First-principles data

Sb4S2TeSeI4 (Pm), +2.4% shear strain between [010] and [100] | PBE+D3(BJ) | calculated band gap Eg: 1.1 eV
CsKBrI (P4mm) | GW (G₀W₀@PBE) | calculated band gap Eg: 6.2 eV
ordered Hf0.5Ti0.5Si (Pmn21), -0.75% biaxial strain in the (001) plane | GGA-PBE | calculated band gap Eg: 0.0 eV
Cd2SeTe (R3m) | GGA-PBE (remark: doubtful: the gap is so narrow that the bands may be crossed or inverted) | calculated band gap Eg: 0.1 eV
HfSnSe4, sheet | HSE (remark: doubtful: the step to a band edge, which was taken from another method's bands, may not hold here) | calculated band gap Eg: 0.2 eV
MoReS3Se (P3m1), +0.5% biaxial strain in the (0001) plane | rev-vdW-DF2 | calculated band gap Eg: 0.0 eV
B20 FeSi, +1.6% uniaxial strain along [111], other dimensions held | GW (G₀W₀@PBEsol) (remark: doubtful: the gap is so narrow that the bands may be crossed or inverted) | calculated band gap Eg: 0.1 eV [lab value: unstrained FeSi (cubic B20, P213): band gap 0.07 eV (single crystal, 10 K, infrared reflectivity with Kramers-Kronig analysis)]
MgHgSeTe (P3m1), on the lattice of CdHgSeTe | LDA | calculated band gap Eg: 0.0 eV
rhombohedral BaTiO3, -1% uniaxial strain along [0001] | LDA | calculated band gap Eg: 2.5 eV [lab value: unstrained BaTiO3 (tetragonal, P4mm): band gap 3.3 eV]
ZrO2 (P42/nmc), +1% uniaxial strain along [001] | PW91 | calculated band gap Eg: 3.9 eV [lab value: unstrained ZrO2 (tetragonal, P42/nmc): band gap 5.8 eV]
ordered AlAs0.5Sb0.5 (P3m1) | GW (G₀W₀@PBE) | calculated band gap Eg: 1.3 eV
TiSiC2 (P3m1) | HSE | calculated band gap Eg: 1.7 eV
MnTe (Cmc21), -0.75% uniaxial strain along [010] | GGA-PBEsol | calculated band gap Eg: 1.1 eV [lab value: unstrained MnTe (NiAs type, P63/mmc): band gap 1.3 eV (bulk crystal)]
B1 YS, on the lattice of ErS | GGA-PBE | calculated band gap Eg: 0.0 eV [lab value: unstrained YS (Fm-3m): band gap 0 eV (a metal, no gap)]
LiAlTi2O6 (Pmm2), on the lattice of LiAlZr2O6 | LAK (remark: doubtful: the cells may differ in a second way, such as a distortion that only some of them made, so their differences needn't come from the stated change) | calculated band gap Eg: 2.5 eV
W2CuPt (Pmm2) | SCAN | calculated band gap Eg: 0.0 eV
SnSSe (R3m), on the lattice of WSSe | GGA-PBE | calculated band gap Eg: 0.0 eV [lab value: SnSSe (alloy, P-3m1): band gap 1.59 eV (nanostructure, diffuse reflectance)]
GaSc3O6 (R3), -1% biaxial strain in the (0001) plane | r2SCAN+rVV10 | calculated band gap Eg: 4.9 eV
ordered Sn0.5Si0.5O2 (Cmmm), on the lattice of GeSiO4 | GGA-PBE | calculated band gap Eg: 3.5 eV
Sn2Si4C3Ge3 (P3m1) | vdW-DF-cx | calculated band gap Eg: 0.0 eV
HfVCN (R3m) | LAK | calculated band gap Eg: 0.0 eV
ordered Nb0.5Ta0.5N (P-6m2), P-6m2 order with 25% unlike pairs | HSEsol | calculated band gap Eg: 0.0 eV
In2SbBr, sheet, on the lattice of In2SbCl | GGA-PBEsol | calculated band gap Eg: 1.2 eV
Pd2MnNiO4 (C2/m), on the lattice of Pd2CoNiO4 | GGA-PBE | calculated band gap Eg: 0.0 eV
MgF2 (R-3m) | HSE06@PBE | calculated band gap Eg: 8.9 eV [lab value: MgF2 (P42/mnm): band gap 12.4 eV (reflectance)]
In4PAsSb2 (P3m1), -2.25% biaxial strain in the (0001) plane, other dimensions held | GGA-PBE | calculated band gap Eg: 0.0 eV
layered LiTiO2, +1.6% uniaxial strain along [1-100] | WC | calculated band gap Eg: 0.0 eV
BaPdF4 (I4/mcm) | r2SCAN0 | calculated band gap Eg: 4.7 eV
NiPt3Si4 (Pm), +1% biaxial strain in the (100) plane | vdW-DF-C09 | calculated band gap Eg: 0.0 eV
CuAu-ordered GaP0.5As0.5 | HSE | calculated band gap Eg: 1.7 eV [lab value: GaP0.5As0.5 (alloy, F-43m): band gap 2.0 eV (300 K)]
Ta3VO10 (Pm), +3.6% biaxial strain in the (001) plane | LDA | calculated band gap Eg: 1.4 eV
ZrTi2PdSi4 (Pmmm) | GGA-PBEsol | calculated band gap Eg: 0.0 eV